Simulation summary

LDA (VWN) gives YLiSe2 (P-3m1) a hole mass (harmonic mean over directions) of 0.402 m_e.
DFT-r2SCAN gives RhPdZnAl (P4mm) (uniaxial strain ∥ [110]: +3%) a volume of 13.8 Å³ per atom.
DFT-PBEsol predicts that Ba3SrO4 (Pm-3m) (+4.5% shear strain between [110] and [001]) has a calculated smallest direct gap of 1.929 eV.
DFT-HSE06 predicts that BGa3P3Sb (P3m1) (remark: doubtful: it includes the strain energy of another functional's geometry) has an energy of formation of -0.10 eV per atom.
DFT-r2SCAN predicts that Ir3In (Pm-3m) has a density of 18.59 g/cm³, a mean distance to the nearest neighbour of 2.795 Å, a lattice constant a of 3.953 Å and a mean distance from the Ir site to its 12 nearest neighbours of 2.795 Å.
PET-OMat-S (machine-learned potential) gives Sr2CaIn3Bi6 (C2/m) a lowest optical phonon at the zone centre (negative if imaginary) of 17.77 cm⁻¹.
DFT-HSE06 predicts that Ti4Cu (I4/mmm) has a density of states within about 0.2 eV of the Fermi level of 0.721 states/eV per atom.
MACE-MPA-0 (machine-learned potential) predicts that HfNbC2 (P-6m2) has a shear modulus (Hill average) of 79.59 GPa, a Young's modulus (Hill average) of 215.5 GPa, an elastic constant C11 of 364.2 GPa, an elastic constant C12 of 289.5 GPa, an elastic constant C13 of 118.2 GPa and an elastic constant C33 of 441.4 GPa.
DFT-r2SCAN gives GaAl2BN4 (I-4) (2 GPa) (remark: without LO-TO splitting) a top optical phonon of 818 cm⁻¹.
PET-MAD-S 1.6 (machine-learned potential) predicts that ZnCdSn2P2As2 (C2) (uniaxial [001] strain of +3%, laterally clamped) has an energy relative to the unstrained cell of 5.940 meV/atom and a uniaxial stress, positive in tension of 2.458 GPa.
DFT-r2SCAN gives La2InSbTe6 (Cm) (remark: doubtful) a mean electron mass of 0.45 electron masses.
LDA+U predicts that CuSiO3 (Pmma) (+1.5% uniaxial strain along [010]) (remark: not the ground state) has a calculated band gap of 1.68 eV. Experiment gives unstrained CuSiO3 (dehydrated dioptase, R-3) a band gap of 3.52 eV (powder, 300 K, UV-VIS reflectance).